Simulation summary

Cs2SrPbSn3 [P21/m, no. 11] (temperature: 300, doping: 20) was studied in r2SCAN with spin-orbit coupling, where its conductivity mass with 10²⁰ electrons per cm³ at 300 K equals 0.91 mₑ, its peak power factor with electrons at 300 K for 10 fs equals 16.2 μW/(cm K²), its peak power factor with electrons at 300 K for 10 fs along the best axis equals 33.0 μW/(cm K²), its conductivity mass with 10²⁰ holes per cm³ at 300 K equals 0.69 mₑ, its peak power factor with holes at 300 K for 10 fs equals 11.0 μW/(cm K²) and its peak power factor with holes at 300 K for 10 fs along the best axis equals 26.1 μW/(cm K²).
Mn3SbN [P-4m2, no. 115] was studied in r2SCAN meta-GGA, where its volume equals 15 Å³ per atom.
Within r2SCAN meta-GGA, Ca9Ge [I4/mmm, no. 139] is found to have a largest atomic moment of 0.09 μB, a magnetisation of 0.06 T, a size of the spin polarisation at Fermi level of 30 % and a lead of parallel spins over the best other order of 11.3 meV per magnetic atom.
Within r2SCAN meta-GGA, CsAgCoF6 [P41, no. 76] is found to have a magnetic moment of 0.0 μB per atom.
When Zr3N4 (cubic (c-Zr3N4), I-43d) is measured, the density is 7.15 g/cm³. Zr3N4 [C2/m, no. 12] was studied in DFT (PBE), where its density equals 5.71 g/cm³ and its cohesive energy equals 7.21 eV/atom.
V5O6 [P-1, no. 2] was studied in r2SCAN+U, where its bulk modulus equals 170 GPa.
Li3B3N4 [Pbcm] was studied in r2SCANh, where its calculated least direct gap equals 3.64 eV and its density equals 2.16 g/cm³.
LuThPt2 [Pmmn, no. 59] was studied in r2SCAN meta-GGA, where its magnetic moment equals 0.0 μB per atom.
Within HSE06 hybrid DFT, TlLu(SeO3)2 [P-3m1, no. 164] is found to have a calculated band gap of 4.7 eV.
CuAu3S2 [R-3m, no. 166] was studied in r2SCAN meta-GGA (remark: the crystal is unstable), where its energy given off on taking up O2 equals 3.47 eV per molecule.
As measured, CsI (Pm-3m) has a band gap of 6.2 eV. Within HSE06 hybrid DFT, B1 CsI is found to have a calculated band gap of 4.9 eV.
K2MgGe4 [F-43m, no. 216] was studied in r2SCAN meta-GGA, where its formation energy equals -0.2 eV per atom.
LaOs3B2 [P6/mmm, no. 191] was studied in r2SCAN meta-GGA, where its volume equals 14 Å³ per atom.
Within DFT (PBE), VB4 [Immm] is found to have a volume of 8 Å³ per atom.
EuHfSbO6 [P312, no. 149] was studied in the free ion's multiplets, where its free f ion's effective moment at 300 K equals 3.1 μB.
Within r2SCAN meta-GGA, BaFe2OSe2 [P4/mmm, no. 123] is found to have a volume of 20 Å³ per atom.
In experiments on ZrO2 (P21/c), the density is 5.89 g/cm³ (monoclinic, 298 K) and the cohesive energy is 7.562 eV per atom (monoclinic, 0 K). Within r2SCAN meta-GGA, m-ZrO2 is found to have a density of 5.78 g/cm³, an energy above competing phases of -364 meV/atom and a cohesive energy of 7.53 eV/atom.
NaBiTi2O6 [R3, no. 146] was studied in r2SCAN meta-GGA, where its volume equals 12 Å³ per atom.
Ca5NiZn2 [Fmmm, no. 69] was studied in r2SCAN meta-GGA, where its density equals 2.90 g/cm³, its energy above competing phases equals 12 meV/atom, its cohesive energy equals 2.39 eV/atom and its states at Fermi level equals 0.80 per eV per atom.
As measured, Yb2O3 (C-type (bcc), Ia-3) has a formation enthalpy of -1814 kJ/mol (298.15 K). B-type Yb2O3 was studied in r2SCAN+rVV10, where its formation energy equals -3.5 eV per atom.
TaW2B3 [Cmcm] (no spin) was studied in DFT (PBE), where its shear modulus equals 196 GPa and its Young's modulus equals 488 GPa.
In2CrS4 [I41/amd, no. 141] was studied in r2SCAN meta-GGA, where its formation energy equals -0.7 eV per atom.
Within r2SCAN+U, VMoF6 [Fm-3m, no. 225] is found to have a density of 3.41 g/cm³ and an energy above competing phases of 27 meV/atom.
Within the RPA on formation and cohesion (on PBEsol's orbitals), BaCuAs [P63/mmc, no. 194] (remark: from grey As) is found to have a formation energy by the RPA of -0.90 eV per atom.
Experimentally, Ba2NiWO6 (Fm-3m) has a band gap of 3.2 eV (powder, UV-visible diffuse reflectance). Within r2SCAN+U, Ba2NiWO6 [Fm-3m, no. 225] is found to have a calculated band gap of 3.5 eV.
CsPaS3 [R-3m, no. 166] was studied in r2SCAN+rVV10, where its formation energy equals -1.8 eV per atom.
Within r2SCAN meta-GGA, CsNaPbTe2 [I-4m2, no. 119] is found to have a formation energy of -0.9 eV per atom.
KWOF5 [Cm, no. 8] was studied in r2SCAN+rVV10, where its volume equals 15 Å³ per atom.
Within r2SCAN meta-GGA, KMn3O6 [P2/m, no. 10] is found to have a calculated least direct gap of 0.64 eV.
Within r2SCAN meta-GGA, Fe3Ga2Ge [P6/mmm, no. 191] is found to have a volume of 15 Å³ per atom.
ordered K0.5Na0.5Br [R-3m, no. 166] was studied in r2SCAN+rVV10, where its formation energy equals -1.9 eV per atom.
Within r2SCAN+rVV10, KAg3Se2 [C2/m, no. 12] is found to have a shear modulus of 13 GPa and a Young's modulus of 36 GPa.